DFT results

Compound	Symmetry	System	Method	Remark	Highest optical phonon frequency at Γ [cm-1]	observed
Y-Ti-Zr-Ir compound YTiZrIr2	I-4m2	-	HSE06	without LO-TO splitting	278	-
Ta-W-Fe compound Ta3WFe2	P4/mmm	-	MACE-MPA-0 (machine-learned potential)	without LO-TO splitting	216	-
Zr2FeIr2CoGa2	P-4m2	-	r2SCAN	doubtful; without LO-TO splitting	289	-
Ni8AgAl3	P-6m2	-	PET-OMat-S (machine-learned potential)	without LO-TO splitting	345	-
Ru-Co-Ag-Cu compound RuCo2AgCu4	R-3m	-	SevenNet-0 (machine-learned potential)	without LO-TO splitting	201	-
C6Cl4O2	P21/c	P = 1.5 GPa	SevenNet-l3i5+D3(BJ) (machine-learned potential)	without LO-TO splitting	1715	C6Cl4O2 (P21/c) at ambient pressure: highest zone-centre phonon 1690 cm⁻¹ (powder, FTIR absorption)
Pt-Cu-Al compound Pt2Cu4Al	R3m	-	EAM (force field)	without LO-TO splitting	277	-
PtPdSi2 (platinum palladium silicide)	R3m	-	PET-OMat-S (machine-learned potential)	without LO-TO splitting	363	-
LiAlS2 (lithium aluminum disulfide)	R-3m	-	PET-OMat-S (machine-learned potential)	without LO-TO splitting	596	-
Ca4Au4AsPBi2	P3m1	-	SevenNet-0 (machine-learned potential)	without LO-TO splitting	174	-
hexagonal zinc telluride	P63mc	-	LDA	without LO-TO splitting	195	ZnTe (zinc blende, F-43m): highest zone-centre phonon 177 cm⁻¹ (single crystal, 300 K, off-resonance Raman)
LaIr2GaSi (lanthanum iridium gallium silicide)	I4mm	-	PBEsol	without LO-TO splitting	378	-
Ag-Au compound Ag7Au	C2/m	-	EAM (force field)	without LO-TO splitting	172	-
C5H5N3O	P-1	P = 6 GPa	MACE-MPA-0+D3(BJ) (machine-learned potential)	without LO-TO splitting	3523	-
ReFe2Si3	Cmmm	-	PBEsol	without LO-TO splitting	455	-
Pb2MgSi2O7	P-421m	-	SevenNet-0 (machine-learned potential)	without LO-TO splitting	991	-